First-principles data

SevenNet-0 (machine-learned potential) predicts that Ba6SnPbO2 (space group No. 225) (remark: without LO-TO splitting) has a highest zone-center phonon frequency of 274 cm-1.
DFT (PBEsol) predicts that In3ScN4 (space group No. 156) (remark: without LO-TO splitting) has a highest zone-center phonon frequency of 615 cm-1.
DFT (PBE) gives CdHgZnTe3 (space group No. 156) (remark: without LO-TO splitting) a highest zone-center phonon frequency of 203 cm-1.
PBE+D3(BJ) gives InS (space group P-6m2) (remark: without LO-TO splitting) a highest zone-center phonon frequency of 288 cm-1. As measured, InS (Pnnm) has a highest zone-centre phonon of 317.6 cm⁻¹ (single crystal, 300 K, Raman scattering).
PET-OMAD-S (machine-learned potential) predicts that ZrTa2TiSi4 (space group No. 25) (remark: doubtful: it relaxed to a cell whose proportions differ from the given one's by over 8%; without LO-TO splitting) has a highest zone-center phonon frequency of 413 cm-1.
Stillinger-Weber (force field) gives CdZnSeTe (space group No. 156) (+1.6% [11-20] uniaxial strain) (remark: without LO-TO splitting) a highest zone-center phonon frequency of 300 cm-1.
DFT (PBEsol) gives auricupride (AuCu3) (remark: without LO-TO splitting) a highest zone-center phonon frequency of 226 cm-1.
MACE-MPA-0 (machine-learned potential) gives NaAgClBr (space group No. 160) (+1% equibiaxial strain in (0001)) (remark: without LO-TO splitting) a highest zone-center phonon frequency of 150 cm-1.
DFT (PBE) gives CdMgSSe (space group No. 156) (remark: without LO-TO splitting) a highest zone-center phonon frequency of 295 cm-1.
EAM (force field) predicts that WAg (space group No. 221) (remark: without LO-TO splitting) has a highest zone-center phonon frequency of 193 cm-1.
DFT-LDA predicts that zinc blende indium phosphide (remark: without LO-TO splitting) has a highest zone-center phonon frequency of 302 cm-1. Experimentally, it has a highest zone-centre phonon of 305 cm⁻¹ (zinc blende, single crystal, 300 K, Raman scattering).
MACE-MPA-0 (machine-learned potential) predicts that ScInN2 (space group R-3m) (-2% biaxial strain in the (0001) plane) (remark: without LO-TO splitting) has a highest zone-center phonon frequency of 522 cm-1.